Simulation summary

trigonal SnCs2As2O6 (space group P-3m1) was studied in DFT-HSE06, where its computed minimum direct band gap equals 4.35 eV.
Within r2SCAN+U, trigonal Re2SiO6 (space group P-31m) is found to have a magnetic moment of 0.00 μB per atom.
Al3VO6 (space group R32) was studied in DFT-PBE, where its magnetic moment equals 0.20 μB per atom.
CaCo12B6 (space group R-3m) was studied in DFT-r2SCAN, where its largest atomic magnetic moment equals 1.38 μ_B, its Js equals 0.65 T, its abs(P(EF)) equals 22 % and its ferromagnetic stabilization energy relative to the lowest competing magnetic order equals 23 meV per magnetic atom.
Within r2SCAN+rVV10, triclinic Na2Mg(SO3)2·2H2O (space group P-1) is found to have a vacuum level offset ΔE_vac between the two sides of an isolated layer of 0.00 eV.
Within DFT-r2SCAN, tetragonal IrOsSc2 (space group P4/mmm) is found to have a magnetic moment of 0.00 μB per atom.
Lu2Si3O9 (space group P-62m) was studied in r2SCAN+D3, where its formation energy from the elements equals -3.27 eV per atom.
Within DFT-r2SCAN, MnNi6H3 (space group R3) is found to have a largest atomic magnetic moment of 3.23 μ_B, a Js of 0.87 T, an abs(P(EF)) of 62 % and a ferromagnetic stabilization energy relative to the lowest competing magnetic order of 95.9 meV per magnetic atom.
orthorhombic FeTiGe (space group Pnma) (no spin) was studied in DFT-r2SCAN, where its bulk modulus B0 equals 174 GPa.
CuMn5O8 (space group I-4m2) was studied in DFT-r2SCAN, where its ρ_calc equals 5.15 g/cc, its formation energy ΔEcp relative to the most competing phases equals 36 meV/atom, its cohesive energy equals 4.94 eV per atom and its N(EF) equals 0.23 per eV per atom.
Ca2Mn2CoAs3 (space group Cmcm) was studied in DFT-r2SCAN, where its ρ_calc equals 4.68 g/cc, its formation energy ΔEcp relative to the most competing phases equals 82 meV/atom, its cohesive energy equals 3.81 eV per atom and its N(EF) equals 0.14 per eV per atom.
rhombohedral AgAsS2 (space group R-3m) was studied in DFT-PBE, where its volume per atom equals 19.2 Å³/atom. When AgAsS2 (R-3) is measured, the volume is 21.44 Å³/atom (diffraction).
LiTlO2 (space group I41/amd) (compare: structure) was studied in DFT-PBEsol, where its PBEsol band gap equals 0.38 eV.
Within DFT-PBE, monoclinic Hf5Fe2O13 (space group C2/m) is found to have a ρ_calc of 7.25 g/cc and a cohesive energy of 6.95 eV per atom.
Within DFT-r2SCAN, trigonal Ge (germanium) (space group P3m1) is found to have a formation energy from the elements of 0.09 eV per atom.
Within r2SCAN+rVV10, orthorhombic TlNa2KBr4 (space group Imma) is found to have a formation energy from the elements of -1.61 eV per atom.